Simulation summary

We ran r²SCAN on Mg2ZrTiO6 (#146) and found that its median energy of the optical transitions is 7.727 eV. We ran PET-MAD-S 1.6 (machine-learned potential) on Pb2Sn4BeCdTe8 (#69) and found that its energy of formation is -0.28 eV per atom. We ran GGA-PBEsol on K2MnF4 (#69) (on the lattice of Rb2MnF4) and found that its mean distance to the nearest neighbour is 2.303 Å and its mean distance from the K site to its 9 nearest neighbours is 2.925 Å. We ran vdW-DF on Sc4AsTe2Se (#139) and found that its density of states within about 0.2 eV of the Fermi level is 0.518 states/eV per atom. We ran HSE on Ba2Sc2O5 (#55) (at 4 GPa) and found that its volume is 15.1 Å³ per atom. When Mo3Se4Te2 (P-6m2) is calculated with rev-vdW-DF2, the volume is 22.7 Å³ per atom. We ran MGGAC on NiV2S4 (#12) (on the lattice of NiAl2S4) and found that its largest spin moment on one atom is 1.911 μB. We ran r2SCAN+D3(BJ) on C4H3BrN2 (#14) (at 2 GPa) and found that its hole mass (harmonic mean over directions) is 1.514 m_e. We ran GGA-PBEsol on Na4HgP2 (R-3m) (-0.75% uniaxial strain along [0001]) and found that its lattice constant a is 4.977 Å, its lattice constant c is 25.20 Å, its density is 3.266 g/cm³, its mean distance to the nearest neighbour is 2.675 Å, its shortest distance from Hg to its first shell of neighbours is 2.379 Å and its longest distance from Hg to its first shell of neighbours is 2.379 Å. In experiments on unstrained Na4HgP2 (R-3m), a = 5.008, c = 25.447 Å (diffraction). We ran GGA-PBEsol on Au2B2S2TeSe (C2) and found that its elastic Debye temperature is 274.5 K. When Ti2CoNi (#139) is calculated with HSE, the computed band gap is 0.00 eV. When LaLuAl2O6 (#44) is calculated with GGA-PBEsol, the lattice constant a is 5.282 Å, the lattice constant b is 7.455 Å, the lattice constant c is 5.287 Å, the density is 7.399 g/cm³ and the mean distance to the nearest neighbour is 1.973 Å.